r2SCAN, from the optical spectrum run on SrPt₂Ge₂ [I4/mmm] finished: Drude plasma frequency = 5.58 eV
r2SCAN's bands with HSE06's correction to the gap (with spin-orbit coupling) run on ZnSiN₂ [I-42d], temperature: 300, carriers: electrons, doping: 19 finished: bandgap calculated with spin–orbit coupling (SOC) = 4.59 eV
r2SCAN+rVV10 run on Ga₂Sb₂Te₅ [R3m] finished: crystal density = 5.88 g/cm^3, energy above the lowest-energy combination of other phases = 16 meV per atom, cohesive energy per atom = 2.93 eV per atom
evGW0 from PBE run on Ba2IrNbO6 [Fm-3m] finished: smallest direct gap from eigenvalue self-consistent GW0 = 2.91 eV
DD-r2SCANH with spin-orbit coupling run on AgBiO₂ [P2₁/m] finished: DD-r²SCANH direct–fundamental gap difference Eg,dir − Eg = 0.62 eV
r2SCAN+rVV10 run on Y₂O₂Te [I4/mmm] finished: net magnetization = 0.00 μB per atom
HSE06 run on NaAsSe₂ [Cc] finished: calculated band gap = 1.85 eV; vs measured: NaAsSe2 (Pc): band gap = 1.75 eV (powder, optical absorption edge)
r²SCAN run on Nb₆GeAs [Pm-3] finished: calculated band gap = 0.00 eV